First-principles data

cubic InP (space group No. 216), neutral point defect H_i, 32-atom supercell by PBE => largest displacement magnitude among host-lattice atoms 0.474 Å
SnPtS2Se2 (space group No. 12), 2D form, 3L by PBE+D3(BJ) => hole eff. mass (directional harmonic avg.) 0.320 m0
β-Zn2V2O7 (space group C2/m), (110) surface, 15.1 Å film by PBEsol => surface formation energy 0.4 J m-2
PtPdSi (space group No. 216) by PBE => lattice parameter a 5.730 Å
MgTa2O6 (space group No. 136), (001) facet, 13.8 Å thick film by PBEsol => calculated band gap Eg 2.7 eV [lab value: MgTa2O6 (P42/mnm): optical gap 4.28 eV (at an unstated temperature, from the absorption edge in transmission, on a single crystal)]
ordered Sn0.3125Ge0.6875 (space group No. 6) by LDA => formation enthalpy 0.1 eV/atom
YBiSSe2 (space group No. 160), 2D form, 3L by PET-OMat-S+D3(BJ) (machine-learned potential) => energy of cleavage 0.4 J m-2
ordered CdSe0.5Te0.5 (space group No. 156), (11-20) facet, 8.9 Å thick film by HSE06@PBE => calculated band gap Eg 2.3 eV
W2MoGeSi5 (space group No. 8) by r2SCAN => density of states N(E) averaged over approximately EF ± 0.4 eV 0.111 states/eV per atom
MnWO4 (space group No. 13), (001) facet, 7.5 Å thick film by PBE => highest spin moment of any atom 4.521 μB
LaNiZn (space group No. 189), (10-10) facet, 6.2 Å thick film by r2SCAN+rVV10 (remark: doubtful: it includes the strain energy of another functional's geometry) => surface formation energy 1.4 J m-2
PdNiGe2 (space group No. 31) by MACE-MPA-0 (machine-learned potential) => bulk modulus B 119 GPa
LaIrNiAs2 (space group No. 67), point defect Cu_Ni, sublattice concentration 1/6 by PBE => lattice parameter a 6.168 Å, lattice parameter b 6.173 Å, c 9.747 Å, doped-site bond distance d_avg, averaged over the 4 nearest neighbours 2.542 Å, relative change in volume per atom 0.546 %
ilmenite-type MgGeO3 (space group No. 148), (0001) facet, 13.9 Å thick film by r2SCAN => conduction band minimum below the vacuum level 1.2 eV
h-TiAl2, neutral point defect V_Al (site 1 of 3), aluminum-rich, 36 atoms/cell by PBEsol => formation enthalpy 2.1 eV
β-Ge3N4 (space group P63/m), (0001) surface, 7.8 Å film by PBE => ionization potential (IP) 5.9 eV